Simulation summary

1. (01-12) Chevrel-phase SmMo6S8 surface: DFT-r2SCAN surface energy σ 0.7 J/m²
2. Sm2Cu2Cd (space group P4/mbm): DFT-r2SCAN mean atomic volume 22 Å³/atom
3. Tl2Sb3Te6 (space group #12): r²SCAN+rVV10 mean atomic volume 34 Å³/atom
4. GaSiO3 (space group #162): DFT-HSE06 calculated lowest direct bandgap 5.49 eV, bandgap calculated with spin–orbit coupling (SOC) 5.49 eV
5. Gd2CoSn6 (space group #65): Meep, on r²SCAN wire-grid polarizer extinction ratio at 248 nm 25.9 dB, optical transmission through the wire-grid polarizer (WGP) at 248 nm 50 %
6. BaGa12O19 (space group #186), temperature: 300: DFT-PBEsol 4ph share of the total scattering rate of heat-carrying phonons in a PBEsol phonon BTE calculation at room temperature 5.8 %, PBEsol BTE phonon MFP at 50% thermal conductivity accumulation at room temperature 39.0 nm
7. AgAsO2 (space group #61), carriers: holes: HSE06 with spin-orbit coupling where it matters, at 300 K hole density-of-states effective mass (HSE06) 9.53 mₑ
8. ordered Mg0.25Zn0.75Se (space group #121): the RPA on the rivals' mixture (on r²SCAN's orbitals) ΔE_RPA relative to the competing phase mixture 7 meV per atom
9. ScAsTe (space group Pnma), (210) surface: r²SCAN+D4 surface energy σ 0.8 J/m²
10. In2SbTe (space group #123): Meep, on r²SCAN wire-grid polarizer extinction ratio at 193 nm 13.3 dB, optical transmission through the wire-grid polarizer (WGP) at 193 nm 27 %
11. CaAg2SnS4 (space group I-42m): r²SCAN+rVV10 mean atomic volume 25 Å³/atom
12. K2Bi8Se13 (space group C2/m): r²SCAN+rVV10 ρ 6.71 g/cm³, formation energy with respect to competing phases -4 meV per atom, cohesion energy 3.11 eV/atom
13. Ca2SnO4 (space group Pbam): DFT-HSE06 (remark: without LO-TO splitting) highest-frequency Γ mode without LO–TO splitting 634 cm-1
14. CsCl-type LuAu: DFT-r2SCAN mean atomic volume 22 Å³/atom [measured: volume 21.35 Å³/atom (diffraction)]
15. MgBeGe2As4 (space group I-4): Boltzmann equation in r²SCAN wave-like tunneling fraction of the lattice thermal conductivity at room temperature from the Boltzmann transport equation with r2SCAN 0.24 %, κ_L anisotropy (max/min) at room temperature from the r²SCAN phonon BTE 1.05, lowest directional κ_L at room temperature (r2SCAN, phonon BTE) 21.66 W/mK, mean relative phonon linewidth at room temperature (BTE, r2SCAN) 0.61 %, isotropic average of the lattice thermal conductivity tensor at room temperature (Boltzmann transport, r2SCAN meta-GGA) 22.44 W/mK
16. Pt3Cd2 (space group #155): G₀W₀@r²SCAN G0W0 electron lifetime at 2 eV 6.6 fs, G0W0 electron inelastic mean free path at 2 eV 6.3 nm, G0W0 electron inelastic mean free path at 5 eV 1.73 nm, quasihole lifetime at 2 eV from one-shot GW 2.5 fs, hole λ_inel (2 eV, G₀W₀) 0.4 nm